Experimentally, SrTe (Fm-3m) has a smallest direct gap of 3.6 eV (optical spectroscopy).
Q: What does HSE06 hybrid DFT give for rock-salt strontium telluride (Fm-3m, no. 225)?
A: The calculated least direct gap is 3.29 eV and the calculated band gap with spin-orbit coupling is 2.19 eV.

Q: What does r2SCAN+rVV10 give for the (11-1) surface of InSnF3 (Cm)?
A: The surface energy is 0.29 J/m2.

Q: What does r2SCAN meta-GGA give for LiTl$_{2}$GaF$_{6}$(111) surface (Fm-3m, no. 225) (remark: may be polar)?
A: The surface energy is 0.51 J/m2.

Task: estimate the r2SCAN+rVV10 result for Ca$_{2}$(O$_{2}$)F$_{2}$ (C2/m, no. 12).
Answer: shear modulus 46 GPa and Young's modulus 118 GPa

Task: estimate the r2SCAN meta-GGA result for La$_{2}$IrGe$_{3}$(11-21) surface (P6/mmm, no. 191).
Answer: surface energy 1.11 J/m2

Q: What does r2SCAN meta-GGA give for half-Heusler ZrIrAs(100) surface?
A: The surface energy is 1.96 J/m2.

Q: What does r2SCAN+U+rVV10 give for barium cobalt orthosilicate (P6$_{3}$, no. 173)?
A: The shear modulus is 34 GPa and the Young's modulus is 89 GPa.

In experiments on Sr2ZnTeO6 (C2/m), the band gap is 4.14 eV (powder, 298 K, diffuse reflectance).
Q: What does HSE06 hybrid DFT give for Sr2ZnTeO6 (P21/c)?
A: The calculated least direct gap is 3.54 eV and the calculated band gap with spin-orbit coupling is 3.55 eV.

Task: estimate the r2SCAN meta-GGA result for Ti$_{2}$Zn$_{2}$In (P4/m, no. 83).
Answer: net magnetic moment 0.00 μB/atom

Q: What does the RPA on formation and cohesion (on r2SCAN's orbitals) give for Co3Ga2 (P4/mmm)?
A: The cohesive energy by the RPA is 3.79 eV per atom.

Q: What does r2SCAN+DMFT at 600 K with a fixed double counting, paramagnetic give for Sc$_{5}$ZrCo$_{4}$ (Cm, no. 8) (double counting: fixed, bands: r2scan, kelvin: 600)?
A: The paramagnet's gap by DMFT is 0.0 eV, the mass enhancement by DMFT is 1.20, the electronic heat capacity coefficient γ by DMFT, per formula unit is 27.5 mJ/(mol K²), the paramagnet's largest lasting local moment along one axis by DMFT is 0.16 μB and the largest instantaneous local moment along one axis by DMFT is 1.37 μB.

Task: estimate the rev-vdW-DF2 result for Sn$_{2}$Te$_{3}$ (R-3m, no. 166).
Answer: formation energy -0.21 eV/atom

In experiments on MgSiO3 (Pnma), the shear modulus is 184.2 GPa (bridgmanite). In experiments on MgSiO3 (phase not stated), the Young's modulus is 90 GPa (ceramic).
Q: What does r2SCAN+U give for bridgmanite (MgSiO3) (Pnma)?
A: The shear modulus is 177 GPa and the Young's modulus is 432 GPa.

Task: estimate the r2SCAN meta-GGA result for CaMg2 (P63/mmc).
Answer: density 1.75 g/cm³, energy above competing phases -55 meV/atom, cohesive energy 1.97 eV/atom and states at Fermi level 0.56 per eV per atom

Task: estimate the HSE06 hybrid DFT result for Ti3Sn2O10 (Cmm2).
Answer: calculated band gap 3.40 eV

Task: estimate the r2SCANh result for tetragonal tungsten bronze Ba$_{3}$Ta$_{5}$O$_{15}$.
Answer: formation energy -3.27 eV/atom